Task: estimate the PBEsol result for HfZr2Ag (P4/mmm) (-1% biaxial strain in the (110) plane).
Answer: volume per atom 20.5 Å³/atom

In the lab, Br (Cmce) shows a volume of 32.57 Å³/atom (123 K, diffraction).
Task: estimate the PET-MAD-S 1.6+D3(BJ) (machine-learned potential) result for Br (Fmmm) (remark: doubtful: it relaxed to a cell whose proportions differ from the given one's by over 8%).
Answer: volume per atom 33.6 Å³/atom

Q: What does EAM (force field) give for intermetallic Ti5Mo4Al (P4/mmm)?
A: The Hill-averaged shear modulus GH is 65.68 GPa, the VRH Young's modulus is 171.3 GPa, the c11 is 223.4 GPa, the c12 is 116.5 GPa, the c13 is 116.9 GPa and the c33 is 176.4 GPa.

Task: estimate the HSE03 result for C11H7AuIN (P-1) (at p = 8 GPa).
Answer: calculated lowest direct bandgap 2.568 eV

Q: What does evGW0@PBEsol give for ordered Ba0.5Sr0.5Cd2O3 (C2/m)?
A: The calculated lowest direct bandgap is 1.897 eV.

Q: What does PBEsol+DMFT give for CoRh (Pnma) (on the lattice of CoNi)?
A: The maximum PM-phase persistent d-shell moment is 0.471 μ_B, the highest instantaneous on-site magnetic moment of the d electrons is 1.543 μ_B and the quasiparticle mass renormalisation is 1.570.

Q: What does r²SCAN give for Ag6GeSO8 (I41/amd) ((001) biaxial strain, ε = -1%)?
A: The strain along the (001) plane normal is 1.314 %.

Task: estimate the PBEsol+DMFT result for intermetallic Mn5Pt (Cmmm) (sheared by +2.25% between the [001] and [100] axes).
Answer: calculated energy band gap 0.00 eV

Task: estimate the LDA result for C2H6Zn (P21/c) (at p = 2 GPa).
Answer: electron effective mass m* 1.74 m_e

Q: What does MGGAC give for holmium nickel boride (HoNi3B2) (P6/mmm) (remark: not the ground state; doubtful)?
A: The density of states within about 0.2 eV of the Fermi energy is 1.278 states/eV per atom.

Task: estimate the PBE+U result for Li2ZnNiF7 (Ima2).
Answer: a-axis lattice constant 10.55 Å, unit-cell edge length b 6.807 Å and lattice parameter c 7.532 Å

Task: estimate the HSE06 result for ordered In0.25Sc0.25Al0.5N (P3m1).
Answer: calculated energy band gap 2.70 eV

Task: estimate the SevenNet-l3i5 (machine-learned potential) result for vanadium chromium gallium boride (VCr2GaB4) (Pmmm).
Answer: min. optical phonon freq. at Γ (imag. as negative) 131.6 1/cm

Q: What does rev-vdW-DF2 give for InGa2BSb4 (R3m) (at 4 GPa)?
A: The density of states within about 0.2 eV of the Fermi energy is 0.086 states/eV per atom.

Task: estimate the BEEF-vdW result for calcium aluminum copper sulfide (CaAlCuS3) (Cmcm).
Answer: ΔHf -1.15 eV/atom

When unstrained MgMoO4 (C2/m) is measured, the band gap is 4.97 eV (single crystal, optical absorption edge).
Task: estimate the LDA result for β-MgMoO4 (C2/m) (uniaxial strain ε = +1.5% along [100]).
Answer: calculated lowest direct bandgap 3.725 eV